First-principles data

PBEsol gives AlIn5P3As3 in No. 156 a theoretical band gap of 0.30 eV.
PBE0@PBE gives MgCdHF3 in Cmcm (at 3 GPa) a theoretical band gap of 6.84 eV.
r2SCAN gives GeIn2S2Te2 in No. 119 a theoretical band gap of 0.00 eV.
PBE predicts that Cu2Zn in I4/mmm (on the lattice of Ag2Zn) has a theoretical band gap of 0.00 eV.
GW (G0W0@PBEsol) gives Bi2S3 in R-3m a theoretical band gap of 0.89 eV. As measured, Bi2S3 (orthorhombic, Pnma) has a band gap of 1.3 eV.
mBJ predicts that SnCd3Sc2O8 in No. 8 has a theoretical band gap of 2.61 eV.
PBEsol predicts that CdGeAs4C2 in P-6m2 has a theoretical band gap of 0.00 eV.
PBEsol predicts that MgCd2Te3 in P3m1 has a theoretical band gap of 1.00 eV.
PBE predicts that Ti2Nb3C2N3 in Amm2 has a theoretical band gap of 0.00 eV.
HSE06@PBE gives 2H-molybdenum ditelluride (+1.5% biaxial (0001) strain at constant perpendicular cell length) a theoretical band gap of 1.07 eV. Measurements on unstrained MoTe2 (2H, P63/mmc) find a band gap of 1.0 eV.
HSE06@PBE gives Ag6GeWS8 in No. 6 a theoretical band gap of 1.76 eV.
rev-vdW-DF2 predicts that TiNb in R-3m has a theoretical band gap of 0.00 eV.
PBEsol gives Zr3Ge3N8 in No. 44 (+2% [001] uniaxial strain, lateral dimensions fixed) a theoretical band gap of 0.61 eV.
PBE0@PBE gives zinc-blende indium phosphide a theoretical band gap of 1.90 eV. Experiment gives InP (F-43m) a band gap of 1.35 eV (sphalerite, at Γ).
HSE06 gives MoReSSe3 in No. 156 a theoretical band gap of 0.00 eV.
LDA gives a two-dimensional crystal of TaIrTe4 (tantalum iridium telluride) a theoretical band gap of 0.00 eV.